Computed values

compound, space group, system, functional, average volume per atom [Å3/atom], observed
Pb1 Se2 Sn1, P4/mmm, -, DFT-PBE, 29, -
P2-NaCoO2, P63/mmc, -, MACE-MPA-0 (machine-learned potential), 10, -
Ga8 S1 Se5 Te2, P3m1, -1% uniaxial strain along [11-20], PBE+D3(BJ), 25, -
fluorite-type PtAl2, Fm-3m, -, DFT-PBEsol, 17, volume 17.20 Å³/atom (diffraction)